Calculated properties

| Compound | Space group | System | Theory | ΔG_pbx (pH 0, 0.3 V) [eV/atom] | Atomic fraction lost to dissolution or gas evolution at pH 0 and 0.3 V (excluding O and H) [%] | Volume ratio of oxygen-containing solid products to the parent phase at pH 0 and 0.3 V |
|---|---|---|---|---|---|---|
| Ti8N5 | P-4m2 | pH: 0 | a Pourbaix diagram (r²SCAN, with tabulated energies of ions and oxides) | 2.36 | 100 | 0.0 |
| Zr2Mo2C3 | C2/m | pH: 0 | a Pourbaix diagram (r²SCAN, with tabulated energies of ions and oxides) | 2.21 | 71 | 0.8 |
| Ti3InC2 MAX phase | - | pH: 0 | a Pourbaix diagram (r²SCAN, with tabulated energies of ions and oxides) | 2.52 | 100 | 0.0 |